ReFeRhGe (F-43m) by DFT-r2SCAN → DOS within ~0.2 eV of EF 0.562 states/eV per atom, Fermi-surface average of vF 3.210 10⁵ m/s, spin polarization near the Fermi level 67.57 %, maximum local spin moment 2.214 μ_B
Ni₂Pt₃Co₂ (No. 160) by EAM (force field) → elastic modulus C44 59.55 GPa, νH 0.361, longitudinal wave speed cL in a polycrystal 4.304 km/s, polycrystalline transverse sound velocity 2.009 km/s, elastic Debye temperature θD 288.4 K
CuAgS₆ (No. 12) by DFT (LDA) (remark: doubtful: it includes the strain energy of another functional's geometry) → formation energy per atom -0.18 eV atom⁻¹
Ni2P2O7 (C2/m) by PET-OMat-S (machine-learned potential) → atomic volume 10.8 Å^3/atom; vs measured: Ni2P2O7 (P21/c): volume 10.71 Å³/atom (diffraction)
Co₈Cr (No. 139) by MEAM (force field) → atomic volume 11.1 Å^3/atom
Fe₂V₃ (No. 123) by DFT-r2SCAN (remark: doubtful) → magnetic moment per atom 0.29 Bohr magnetons per atom
C₁₆H₁₁IO (No. 1) by r2SCAN+D3(BJ) (remark: doubtful) → electron band mass 4.89 mₑ
Ba4CuAgSc2O8 (I4/mmm) by MACE-MPA-0 (machine-learned potential) → lowest q = 0 optical phonon frequency ν_opt (minus sign if imaginary) -193.2 cm^-1
PF₅ (No. 85) by HSE06+D3 → calculated bandgap 8.97 eV
MgGa2SiO6 (P-6m2) by r2SCAN+D3(BJ) → density ρ 4.835 g/cm3, ⟨dNN⟩ 1.812 Å, unit-cell edge length a 3.150 Å, unit cell dimension c 11.50 Å, average Mg-site bond length (3 nearest neighbors) 1.819 Å
AgCo₃Ru (No. 160) by MACE-MPA-0 (machine-learned potential) → lowest q = 0 optical phonon frequency ν_opt (minus sign if imaginary) 58.10 cm^-1
LiCaP (No. 194) by SCAN+rVV10 → formation energy per atom -1.18 eV atom⁻¹
B4 MgS by DFT-HSE06 → calculated bandgap 4.53 eV
wolframite-type NiMoO4 (P2/c), -0.8% uniaxial strain along [010] by SevenNet-0 (machine-learned potential) → atomic volume 11.1 Å^3/atom
C₅FeO₅ (No. 15), P = 4 GPa by DFT (LDA) (remark: doubtful) → hole conductivity effective mass (directional harmonic mean) 5.277 mₑ
Cs₂GeCl₂At₂ (No. 139), at the lattice parameters of Cs₂SnCl₂At₂ by DFT-HSE06 → electron band mass 0.36 mₑ
P2S3 (Pnma) by rev-vdW-DF2 → formation energy per atom -0.15 eV atom⁻¹; vs measured: P2S3 (phase not stated): formation enthalpy -19.2 kcal/mol (298 K)
C18H14O2S2 (P-1), at 4 GPa by r2SCAN+D3(BJ) → longest H–neighbour distance in the first coordination sphere 1.105 Å, volumetric change -15.98 %
C₃H₅AuClN (No. 11) by G0W0+BSE → electron–hole binding energy of the lowest direct excitonic state 1.419 eV, lowest bright exciton energy 4.755 eV, n(589 nm) with excitonic effects 1.819
FeCo5Zn2 (I4/mmm) by MACE-MPA-0 (machine-learned potential) → incompressibility 175 GPa
GaNi₃ (No. 139), uniaxial strain ∥ [110]: -1.5% by SOGGA11 → atomic volume 12.3 Å^3/atom
Ga₄InHgSe₈ (No. 111) by BLYP (remark: doubtful: it relaxed to a cell whose proportions differ from the given one's by over 8%) → formation energy per atom -0.58 eV atom⁻¹
Rh₇Ir (No. 225) by DFT-PBEsol → DOS within ~0.2 eV of EF 1.259 states/eV per atom, G_Hill 185.9 GPa, Hill Young's modulus EH 464.4 GPa, elastic modulus C11 495.0 GPa, elastic modulus C12 215.1 GPa, elastic modulus C44 224.8 GPa
Al₄In₂AsPSb₄ (No. 8), +2.25% shear, axes [001] and [010] by PET-OMAD-S (machine-learned potential) → energy relative to the unstrained structure 1.108 meV/atom, τ_shear 0.555 GPa
NiAs-type MgTe (P63/mmc), +1.5% biaxial strain in the (0001) plane by M06-SX → electron band mass 0.27 mₑ
AuEu (No. 63) by optPBE-vdW → Fermi-surface average of vF 1.800 10⁵ m/s, spin polarization near the Fermi level 68.63 %, maximum local spin moment 6.595 μ_B
V₂HgZnO₇ (No. 12), ordering with C2 symmetry, 67% of pairs unlike by DFT-r2SCAN → hole conductivity effective mass (directional harmonic mean) 2.037 mₑ, median optical transition energy E_med 5.746 eV, E − E(C2 order, 100% unlike pairs) 2.464 meV/atom
C₂H₁₂F₆N₆Ti (No. 12), P = 4 GPa by v2-sregTM → calculated minimum direct band gap 2.637 eV
TaSnTiS₆ (No. 156), uniaxial strain ∥ [112̄0]: +1% by optB88-vdW → atomic volume 21.0 Å^3/atom
PtCoFe₉Mn (No. 139), ordering with I4/mmm symmetry, 0% of pairs unlike by BEEF-vdW (remark: doubtful: it includes the strain energy of another functional's geometry) → energy relative to the P4mm ordering -2.926 meV/atom
V₂CsS₂O (No. 123) by DFT (LDA) (remark: doubtful: it includes the strain energy of another functional's geometry) → formation energy per atom -1.59 eV atom⁻¹
C24H20Si (P-421c), -1% biaxial strain in the (110) plane by rVV10 → calculated minimum direct band gap 3.939 eV